[DFT-PBEsol] tetragonal TiIrAg2 [P4/mmm, No. 123]: elastic constant C12 = 206.2 GPa, elastic constant C13 = 136.3 GPa, elastic constant C33 = 210.5 GPa, elastic constant C44 = 60.08 GPa, largest spin moment on one atom = 0.457 μB, Drude plasma energy (mean over directions) = 3.859 eV
[r2SCAN+D3(BJ)] trigonal HfSSe [P3m1, No. 156], ε_biax = +1% in the (0001) plane: strain normal to the (0001) plane = -0.450 %
[DFT-r2SCAN] orthorhombic strontium metatantalate [Pbam, No. 55]: highest zone-centre vibration of the computed cell = 867.7 cm⁻¹
[BEEF-vdW] tetragonal Pt4Pd6LiAu [I4/mmm, No. 139]: formation energy = -0.1 eV/atom
[MGGAC] rhombohedral ZnAlAsS [R3m, No. 160]: hole mass (harmonic mean over directions) = 0.367 m_e
[DFT (LDA)] WZ indium arsenide (remark: without LO-TO splitting): highest zone-center phonon = 218 cm-1 [experiment: InAs (P63mc): highest zone-centre phonon = 217.2 cm⁻¹ (nanostructure, 78 K, Raman scattering)]
[DFT (LDA)] B20 RuGe [P213] (remark: without LO-TO splitting): highest zone-center phonon = 306 cm-1
[WC] D03 Fe3Ge, uniaxially strained by +1.2% along [111]: magnetic moment = 1.5 μB/atom [experiment: unstrained Fe3Ge (Fm-3m): saturation moment per atom = 1.323 μB (saturation magnetisation)]
[DFT-HSE06] orthorhombic Sc3NiCu2 [Cmmm, No. 65], ε_biax = -1.5% in the (001) plane: volume = 17 Å³/atom
[DFT-HSE06] trigonal Cd5ZnSe2Te4 [P3m1, No. 156]: calculated band gap = 1.1 eV
[WC] cubic Pt7Au [Fm-3m, No. 225]: formation energy = 0.0 eV/atom
[DFT-PBEsol] cubic ordered LaSb0.75As0.25 [Pm-3m, No. 221]: density = 6.391 g/cm³, mean distance to the nearest neighbour = 3.186 Å, lattice constant a = 6.372 Å, mean distance from Sb to its 6 nearest neighbours = 3.186 Å, mean distance from As to its 6 nearest neighbours = 3.186 Å
[DFT-r2SCAN] rhombohedral Zn3Al2Te6 [R3, No. 146]: volume = 30 Å³/atom
[DFT (LDA)] Mg2PbZnSe4 [I-42m]: elastic Debye temperature = 114.0 K
[DFT-r2SCAN] orthorhombic InGaAl3Sb5 [Imm2, No. 44] (remark: doubtful): mean electronic relative permittivity = 11.90, long-wavelength refractive index (mean over directions) = 3.450
[vdW-DF-cx] PtRh [R-3m]: volume = 14 Å³/atom
[DFT-PBEsol] monoclinic Sc6Bi3SbTe2 [C2, No. 5] (remark: doubtful: it relaxed to a cell whose proportions differ from the given one's by over 8%): formation energy = -0.9 eV/atom
[DFT-r2SCAN] tetragonal Cd3SnSeTe3 [P4/mmm, No. 123]: density = 6.825 g/cm³, mean distance to the nearest neighbour = 2.907 Å, lattice constant a = 4.306 Å, lattice constant c = 12.04 Å, mean distance from the Cd site to its 6 nearest neighbours = 3.023 Å
[WC] monoclinic NbAsP [C2/m, No. 12]: formation energy = -0.7 eV/atom
[DFT-HSE06] rhombohedral YZrCo3Al [R3m, No. 160]: calculated band gap = 0.0 eV
[PET-MAD-S 1.6 (machine-learned potential)] orthorhombic CaLaIrGa [Amm2, No. 38]: shear modulus (Hill average) = 25.35 GPa, Young's modulus (Hill average) = 65.88 GPa, Poisson's ratio (Hill average) = 0.299, longitudinal speed of sound in a polycrystal = 3.469 km/s, transverse speed of sound in a polycrystal = 1.856 km/s, elastic Debye temperature = 211.4 K
[SevenNet-l3i5 (machine-learned potential)] cubic CaLiYIn [F-43m, No. 216]: formation energy = -0.3 eV/atom
[DFT-PBEsol] triclinic silver(II) sulfate [P-1, No. 2]: lowest optical phonon at the zone centre (negative if imaginary) = 65.71 cm⁻¹
[DFT-HSE06] Cd3ZnSe3Te [Cm], at 3 GPa: calculated band gap = 1.5 eV
[DFT-HSE06] ScCu2Al3 [P6/mmm] (remark: without LO-TO splitting): highest zone-center phonon = 506 cm-1
[LDA (VWN)] tetragonal ZrTiCu2Si4 [P4mm, No. 99]: calculated band gap = 0.0 eV
[DFT-r2SCAN] FeTaO4 [F222]: largest spin moment on one atom = 3.952 μB [experiment: FeTaO4 (P42/mnm): ordered moment = 2.96 μB (for Fe, 77 K)]
[DFT-HSE06] monoclinic RbAuO2 [C2/m, No. 12]: formation energy = -0.7 eV/atom
[DFT-PBEsol] rhombohedral KBrF2 [R-3m, No. 166]: electron effective mass = 1.05 m_e
[optB88-vdW] orthorhombic Mg2Co3In [Cmmm, No. 65], same cell size and shape as Mg2Rh3In: density of states within about 0.2 eV of the Fermi level = 1.411 states/eV per atom, spin polarisation near the Fermi level = -43.37 %, largest spin moment on one atom = 0.372 μB
[DFT-r2SCAN] orthorhombic Sn7C [Pmm2, No. 25], uniaxially strained by +0.75% along [001]: longest distance from C to its first shell of neighbours = 2.424 Å, mean transverse strain = -0.235 %
[DFT-PBEsol] orthorhombic BaPb2 [Pnma, No. 62]: volume = 36 Å³/atom